Calculated properties

Calculations on Ba4Zn2Sb3P in Cm, No. 8 with HSE06 yield an E_form of -1.0 eV per atom.

Calculations on In5GaAs3PSb2 in P1, No. 1 (+1.2% biaxial strain in the (010) plane) with r2SCAN+D3(BJ)-ATM yield a volume of 29 Å^3/atom.

With r2SCAN, we obtain for MgPtH4 in Immm, No. 71 a volumetric mass density of 6.155 g/cm³, a mean nearest-neighbor separation of 1.739 Å, an a-axis length of 3.006 Å, a lattice constant b of 4.520 Å, a lattice constant c of 8.872 Å and a ⟨dNN⟩ (Mg site, 12-fold coordination) of 2.401 Å.

Calculations on CsBi2F7 in Cmmm, No. 65 (+1.5% uniaxial strain along [001]) with PBEsol yield a lowest zone-center optical phonon frequency (negative if imaginary) of -56.35 cm-1.

Calculations on TaZnGaGe in I-4m2, No. 119 with PBEsol+SOC (remark: doubtful: it includes the strain energy of another functional's geometry) yield an E_form of -0.1 eV per atom.

Calculations on YHfZn2 in P4/mmm, No. 123 with r2SCAN yield a product of resistivity and electron mean free path in the ab plane of 13.44 10⁻¹⁶ Ω m² and a ρλ figure of merit for c-axis transport of 53.71 10⁻¹⁶ Ω m².

With PBEsol, we obtain for SrScIn in P4/nmm, No. 129 (remark: without LO-TO splitting) a highest optical phonon frequency at Γ of 190 cm-1.

With HSE06, we obtain for ScCoPdIn in F-43m an E_form of -0.8 eV per atom.

Calculations on Mg2STe in I-42d, No. 122 (at 1 GPa) with vdW-DF3-opt2 yield a volume of 27 Å^3/atom.

Calculations on BaNi2Si in Pmmn, No. 59 with PET-OMat-S (machine-learned potential) yield a Hill-averaged shear modulus GH of 27.11 GPa, a Young's modulus (Voigt–Reuss–Hill average) of 70.89 GPa, a Poisson's ratio νH in the Hill approximation of 0.307, an aggregate compressional wave velocity VP of 4.090 km/s, a polycrystalline shear wave velocity of 2.157 km/s and a Debye temperature derived from elastic moduli of 263.9 K.

With LDA, we obtain for InAlPSb in P-4m2 an elastic modulus C33 of 91.25 GPa, an elastic modulus C44 of 39.42 GPa, a Poisson's ratio νH in the Hill approximation of 0.289, an empirically predicted hardness HV of 4.749 GPa, an aggregate compressional wave velocity VP of 4.765 km/s and a polycrystalline shear wave velocity of 2.594 km/s.

Calculations on La3RuZn2 in P4/mmm, No. 123 (-1.6% biaxial strain in the (001) plane) with PBEsol yield a lowest zone-center optical phonon frequency (negative if imaginary) of 44.10 cm-1.

Calculations on LuGaO3 in R32, No. 155 with r2SCAN+D3(BJ)-ATM yield an E_form of -2.9 eV per atom.

With AFQMC, we obtain for w-AlN a cohesive energy per atom of 5.851 eV per atom. As measured, it has a cohesive energy of 5.81 eV per atom (wurtzite).

Calculations on SnTe in P63/mmc, No. 194 with PBEsol yield a calculated band gap of 0.3 eV. In experiments on SnTe (NaCl type, Fm-3m), the band gap is 0.18 eV (300 K).

Calculations on Pb3CdSe2Te2 in R3m, No. 160 with PET-MAD-S 1.6 (machine-learned potential) yield a lowest zone-center optical phonon frequency (negative if imaginary) of 34.49 cm-1.

With vdW-DF-cx, we obtain for Cs2AsCl5 in I4mm, No. 107 an average electron effective mass of 1.47 m_0.

Calculations on CuSbSn in F-43m with LDA yield a lowest zone-center optical phonon frequency (negative if imaginary) of 96.44 cm-1.

With PET-OMAD-S (machine-learned potential), we obtain for GeSi5N8 in F-43m, No. 216 (at 4 GPa) a volume of 8 Å^3/atom.

Calculations on Sn3N4 in R-3m, No. 166 with LDA yield an E_form of 0.0 eV per atom.

Calculations on Cd4ZnTe5 in R3m, No. 160 with PET-MAD-S 1.6+D3(BJ) (machine-learned potential) yield an elastic modulus C44 of 12.00 GPa, a Poisson's ratio νH in the Hill approximation of 0.345, an aggregate compressional wave velocity VP of 3.234 km/s, a polycrystalline shear wave velocity of 1.572 km/s and a Debye temperature derived from elastic moduli of 163.7 K.

Calculations on CaPbF6 in R-3, No. 148 with DD-r2SCANH yield a calculated Eg (direct) of 9.465 eV.

Calculations on In4Al2AsSb5 in P3m1 (+2% biaxial strain in the (0001) plane) with LDA yield a volume of 32 Å^3/atom.

Calculations on GeSi7C2 in R3m, No. 160 (at 6 GPa) with MACE-MPA-0 (machine-learned potential) yield a lowest zone-center optical phonon frequency (negative if imaginary) of 59.50 cm-1.

With r2SCAN, we obtain for Cs2SiClBr5 in I4mm an E_form of -1.6 eV per atom.

Calculations on NaInS2 in R3m with PBEsol yield a volume of 21 Å^3/atom. In the lab, NaInS2 (R-3m) shows a volume of 20.76 Å³/atom (diffraction).

Calculations on MoSSe in Cm, No. 8 (+2.25% biaxial strain in the (100) plane, other dimensions held) with CHGNet 0.3.0+D3(BJ) (machine-learned potential) (remark: without LO-TO splitting) yield a highest optical phonon frequency at Γ of 377 cm-1. When MoSSe (P3m1) is measured, the highest zone-centre phonon is 442 cm⁻¹ (film, 1 layer, 10 K, Raman).

Calculations on Ni2AgSn2 in P3m1, No. 156 with PBEsol yield a volume of 17 Å^3/atom.

Calculations on SrMgZn2F8 in Cmmm, No. 65 with HSE06+BSE yield a binding energy E_bind of the lowest momentum-direct exciton of 2.167 eV and a refractive index at 589 nm including excitonic effects of 1.480.

Calculations on BClBrI in P21/m, No. 11 with rVV10 yield a mh* (harmonic average over directions) of 2.122 m_0, a Hill-averaged shear modulus GH of 3.58 GPa, a Young's modulus (Voigt–Reuss–Hill average) of 9.48 GPa and a Poisson's ratio νH in the Hill approximation of 0.326.

With r2SCAN+SOC, we obtain for IrAuSn4 in P4/mmm, No. 123 a DOS within ~0.2 eV of EF of 0.349 states/eV per atom.

With PBEsol, we obtain for EuGe2-type BaSi2 (at 1 GPa) a Debye temperature derived from elastic moduli of 349.2 K. As measured, BaSi2 (Pnma) at ambient pressure has a Debye temperature of 260 K.